Calculated properties

Task: estimate the the study of a defect in HSE06 (with r²SCAN+rVV10's lattice and size correction) result for Ti on Mg's site in Mg3TeSe2 (space group Cc).
Answer: HSE06 donor ionization energy 1.64 eV and HSE06 trap depth of the deepest defect level, relative to the nearest band edge 1.60 eV

Q: What does DFT-r2SCAN give for La$_{2}$Rh$_{3}$Si$_{5}$ (space group Ibam, no. 72)?
A: The atomic volume is 17.5 Å^3/atom.

Q: What does DFT-HSE06 give for La$_{8}$Sc$_{7}$CrO$_{24}$ (space group P$\bar{1}$, no. 2)?
A: The atomic volume is 13.1 Å^3/atom.

Q: What does DFT-r2SCAN give for FeRh$_{3}$Al$_{4}$ (space group P4/mmm, no. 123) (remark: the magnetic order is undecided)?
A: The maximum magnetic moment on an individual atom is 1.98 μ_B, the μ$_{0M}$ is 0.06 T, the Fermi-level spin polarization magnitude is 2 % and the energy gain of the FM state over the most stable alternative spin configuration is -7 meV per magnetic atom.

Task: estimate the r²SCAN, harmonic result for Ag$_{3}$BiSe$_{3}$ (space group R3c, no. 161) (element: Ag).
Answer: frequency of the lowest-lying optic mode at the Brillouin-zone centre (r²SCAN, imaginary taken as negative) 12 cm^-1, r2SCAN wavenumber of the highest optical mode at Γ excluding the non-analytical term 201 cm^-1, lowest r2SCAN vibrational frequency among modes that double the unit cell (negative for an imaginary mode) 7 cm^-1 and ω$_{max}$ (r2SCAN) 204 cm^-1

Q: What does DFT-r2SCAN give for Mg2Rh5ZnB2 (space group P4/mbm, no. 127)?
A: The net spin moment is 0.00 μB per atom.

Q: What does DFT-r2SCAN give for ordered Ge$_{0.5}$Si$_{0.5}$O$_{2}$ (space group Cmmm, no. 65)?
A: The mass per unit volume is 5.35 g/cm3, the E$_{hull}$ (compound itself excluded from the hull) is 95 meV per atom and the cohesive energy E$_{c}$ is 5.64 eV atom⁻¹.

Q: What does DFT-r2SCAN give for Ca$_{48}$HfGe$_{7}$O$_{64}$ (space group Fm$\bar{3}$m, no. 225)?
A: The mass per unit volume is 3.62 g/cm3, the E$_{hull}$ (compound itself excluded from the hull) is 63 meV per atom and the cohesive energy E$_{c}$ is 5.63 eV atom⁻¹.

Task: estimate the DFT-PBEsol result for CaTcO3 (space group Pnma).
Answer: maximum magnetic moment on an individual atom 1.18 μ_B, μ$_{0M}$ 0.00 T and energy gain of the FM state over the most stable alternative spin configuration -201 meV per magnetic atom

Q: What does r²SCAN+rVV10 give for ordered Cd$_{0.2}$Zn$_{0.8}$Se$_{0.8}$S$_{0.2}$ (space group Imm2, no. 44)?
A: The mass per unit volume is 5.23 g/cm3, the E$_{hull}$ (compound itself excluded from the hull) is 13 meV per atom and the cohesive energy E$_{c}$ is 3.01 eV atom⁻¹.

Task: estimate the DFT-r2SCAN result for ordered CdTe$_{0.25}$S$_{0.75}$ (space group R3m, no. 160).
Answer: mass per unit volume 5.07 g/cm3, E$_{hull}$ (compound itself excluded from the hull) 40 meV per atom and cohesive energy E$_{c}$ 2.63 eV atom⁻¹

Task: estimate the DD-r²SCANH with spin-orbit coupling result for BaCa(CO3)2 (space group P321).
Answer: DD-r2SCANH minimum direct gap minus fundamental gap 0.00 eV

Task: estimate the DFT-r2SCAN result for NaPt$_{4}$S$_{8}$ (space group R$\bar{3}$m, no. 166).
Answer: bulk modulus 32 GPa

Q: What does DFT-r2SCAN give for the (010) face of Mg$_{8}$Hg$_{3}$MoS$_{12}$ (space group P1, no. 1) (remark: may be polar)?
A: The surface energy σ is 0.48 J m⁻².

Q: What does r²SCANh give for LuBiO$_{4}$ (space group P42$_{1}$2, no. 90)?
A: The heat of formation is -2.16 eV atom⁻¹.

Task: estimate the DFT-r2SCAN result for TiNbGaC (space group P$\bar{3}$m1, no. 164).
Answer: shear modulus 118 GPa and elastic modulus (E) 288 GPa

Task: estimate the DFT-r2SCAN result for BaAu$_{2}$Sb$_{2}$ (space group P2$_{1}$/m, no. 11).
Answer: net spin moment 0.00 μB per atom

Q: What does DFT-r2SCAN give for $\mathrm{He_{i}}$ in Zr$_{7}$O$_{8}$N$_{4}$ (space group P1, no. 1)?
A: The net cell magnetic moment change ΔM for one added He atom is 0.00 μ_B.

Q: What does r²SCAN+U give for Sr$_{16}$Mn$_{7}$HfMo$_{8}$O$_{48}$ (space group P$\bar{1}$, no. 2)?
A: The shear modulus is 64 GPa and the elastic modulus (E) is 165 GPa.

Task: estimate the RPBE result for the (20$\bar{1}$) face of Er$_{2}$FeSi$_{2}$ (space group C2/m, no. 12).
Answer: RPBE adsorption energy of H -0.30 eV, energy of adsorption of CH$_{3}$ (GGA-RPBE) 0.47 eV and H adsorption energy minus CH$_{3}$ adsorption energy (RPBE) -0.77 eV

Task: estimate the DFT-r2SCAN result for AuAl$_{7}$W$_{12}$O$_{48}$ (space group P1, no. 1).
Answer: atomic volume 15.5 Å^3/atom

Task: estimate the a fit to the RPA's screening (on r²SCAN's bands) result for CaCd$_{2}$P$_{2}$ (space group P$\bar{3}$m1, no. 164).
Answer: inverse screening length 1.25 Å⁻¹

Q: What does a search for hops corrected in HSE06 (with a learned potential, which alone relaxed some or all structures) give for V$_{2}$Si$_{4}$O$_{11}$ (space group P$\bar{1}$, no. 2)?
A: The copper interstitial migration energy along the most favorable pathway (HSE06) is 1.469 eV.

Q: What does r²SCAN+rVV10 give for the (001) face of NbSe$_{3}$ (niobium triselenide) (space group P2$_{1}$/m, no. 11)?
A: The electron work function is 4.81 eV.

In the lab, BaO2 (I4/mmm) shows a volume of 16.33 Å³/atom (diffraction).
Task: estimate the DFT-HSE06 result for tetragonal BaO2 (space group I4/mmm).
Answer: atomic volume 16.6 Å^3/atom

Task: estimate the DFT-r2SCAN result for the (21$\bar{3}$4) face of ordered PbTe$_{0.5}$Se$_{0.5}$ (space group R$\bar{3}$m, no. 166).
Answer: surface energy σ 0.27 J m⁻²

Q: What does r²SCAN+rVV10 give for HfRh3C (space group Pm-3m) (remark: the magnetic order is undecided)?
A: The maximum magnetic moment on an individual atom is 0.06 μ_B, the μ$_{0M}$ is 0.05 T, the Fermi-level spin polarization magnitude is 7 % and the energy gain of the FM state over the most stable alternative spin configuration is 0.0 meV per magnetic atom.

Q: What does the RPA on a vacancy (on r²SCAN's orbitals, as a correction to PBEsol) give for neutral $\mathrm{V_{Pt}}$ in MoPt2-type WPt$_{2}$?
A: The RPA-corrected platinum vacancy formation energy is 2.63 eV.

Task: estimate the r²SCAN+rVV10 result for the (11$\bar{1}$) face of CsSrAsTe$_{3}$ (space group P2$_{1}$/c, no. 14).
Answer: surface energy σ 0.30 J m⁻²

Task: estimate the r²SCAN, with the LDA for the positron result for La$_{3}$Ni$_{3}$Sn (space group P6$_{3}$/m, no. 176).
Answer: defect-free positron lifetime τ$_{bulk}$ 205 ps

Q: What does DFT-HSE06 give for Ca4Al6O12Te (space group I-43m)?
A: The computed energy gap is 4.19 eV.

Q: What does DFT-r2SCAN give for YPd$_{6}$Hg$_{5}$ (space group Cmmm, no. 65)?
A: The heat of formation is -0.39 eV atom⁻¹.